Calculated properties

Q: What does r2SCAN+SOC give for RhAl$_3$S$_6$ (space group R-3, no. 148) (-0.8% axial strain in the [0001] direction)?
A: The computed smallest direct gap is 1.319 eV.

Q: What does HSE give for Ge$_3$Si (space group R3m, no. 160)?
A: The computed smallest direct gap is 1.124 eV.

Task: estimate the SCAN0 result for AgAl$_2$S$_3$I (space group Cm, no. 8).
Answer: computed smallest direct gap 3.956 eV

Task: estimate the HSE result for Ga$_5$AlP$_4$As$_2$ (space group P3m1, no. 156) (-2% axial strain in the [11-20] direction).
Answer: computed smallest direct gap 1.652 eV, energy relative to the unstrained cell 3.488 meV/atom and uniaxial stress, positive in tension -2.628 GPa

Task: estimate the LDA result for Al2Ge2O7 (space group C2/m).
Answer: computed smallest direct gap 3.767 eV

Task: estimate the optB86b-vdW result for chalcopyrite CuAlSe2 (space group I-42d) (+1% biaxial strain in the (100) plane).
Answer: computed smallest direct gap 0.989 eV
Experimentally, unstrained CuAlSe2 (I-42d) has a band gap of 2.67 eV (295 K).

Q: What does revPBE0 give for RuGa$_2$ (space group Fddd, no. 70)?
A: The computed smallest direct gap is 2.128 eV.

Task: estimate the GGA-PBEsol result for MgCd2WO6 (space group R3) (+1.5% shear strain between [0001] and [11-20]).
Answer: computed smallest direct gap 2.533 eV

Task: estimate the HSE result for K2HOCl (space group P21/m) (+1% uniaxial strain along [001]).
Answer: computed smallest direct gap 5.489 eV

Task: estimate the GGA-PBEsol result for wakefieldite (yttrium orthovanadate) (+4.5% [001]/[100] shear strain).
Answer: computed smallest direct gap 2.911 eV
Experiment gives unstrained YVO4 (zircon, I41/amd) a band gap of 3.8 eV (single crystal, optical absorption and reflectance).

Task: estimate the HISS+SOC result for Sr$_3$Y$_2$O$_6$ (space group I4/mmm, no. 139) (lattice fixed to that of Sr$_3$Sc$_2$O$_6$).
Answer: computed smallest direct gap 5.484 eV

Q: What does HISS+SOC give for Cu2HgTiSSe3 (space group Cm) (+4.5% shear strain between [001] and [010])?
A: The computed smallest direct gap is 1.720 eV, the energy relative to the unstrained cell is 2.957 meV/atom and the shear stress is 0.935 GPa.